Simulation summary

Task: estimate the BEEF-vdW result for Ag6 As1 Au2 in Immm.
Answer: formation energy from the elements 0.01 eV/atom

Task: estimate the r²SCAN result for Ru2 V3 in C2/c (at the lattice parameters of V3Co2).
Answer: calculated electronic band gap 0.00 eV

Q: What does SevenNet-0 (machine-learned potential) give for MnPt4Ni5 in P4/m?
A: The average volume per atom is 13.0 Å3/atom.

Q: What does LAK give for Pd1 Pt1 Ru1 Si3 in P4mm (remark: doubtful: it includes the strain energy of another functional's geometry)?
A: The formation energy from the elements is -0.18 eV/atom.

Task: estimate the HSE result for Co2 Sc2 Ta1 in Cmmm.
Answer: calculated electronic band gap 0.00 eV

Task: estimate the HSE06+D3(BJ) result for Br6 Pd1 Te2 in P-1 (at p = 8 GPa).
Answer: calculated electronic band gap 1.49 eV

Task: estimate the rev-vdW-DF2 result for Hg1 O1 in P3_221 (under uniaxial strain of +1% in the [11-20] direction) (remark: doubtful).
Answer: orientationally averaged effective hole mass (harmonic average) 1.645 m0

Task: estimate the r2SCAN-L result for Al5B2N5P2 in R3m.
Answer: density of electronic states g(E) within roughly 0.4 eV on either side of the Fermi level 0.262 states/eV per atom

Q: What does PET-MAD-S 1.6 (machine-learned potential) give for TaTe2 in Pa-3 (remark: doubtful: it includes the strain energy of another functional's geometry)?
A: The formation energy from the elements is -0.02 eV/atom.

Q: What does HSE give for Au1 Cu1 Zr4 in I422?
A: The calculated electronic band gap is 0.00 eV.

Task: estimate the TM result for Hg1 Mo1 Zr2 in P4/mmm.
Answer: density of electronic states g(E) within roughly 0.2 eV on either side of the Fermi level 0.809 states/eV per atom and average v_F 3.732 10⁵ m/s

Q: What does r²SCAN give for Bi2 Mg1 O6 in P4_2/mnm ((001)-plane biaxial strain: +1%)?
A: The average volume per atom is 12.9 Å3/atom.

Task: estimate the r²SCAN result for Cd1 F6 Zr1 in P-31c (remark: doubtful).
Answer: orientationally averaged effective hole mass (harmonic average) 2.988 m0

Task: estimate the PET-OMat-S (machine-learned potential) result for Co1 Ir1 Ni5 in I4mm.
Answer: formation energy from the elements 0.05 eV/atom

Task: estimate the r²SCAN result for Sc2Cu2Al2InSn in Cmmm (+1.5% biaxial strain in the (100) plane).
Answer: a-axis length 8.135 Å, b 8.445 Å, c 4.214 Å, ρ 5.787 g/cm3, mean nearest-neighbour (NN) spacing 2.899 Å and shortest Sc nearest-neighbour distance 2.929 Å

Q: What does HSE06@PBE give for B1 Be2 F2 K1 O3 in R32?
A: The calculated electronic band gap is 8.16 eV.
Experimentally, B1 Be2 F2 K1 O3 (R32) has an optical gap of 8.45 eV (UV absorption edge).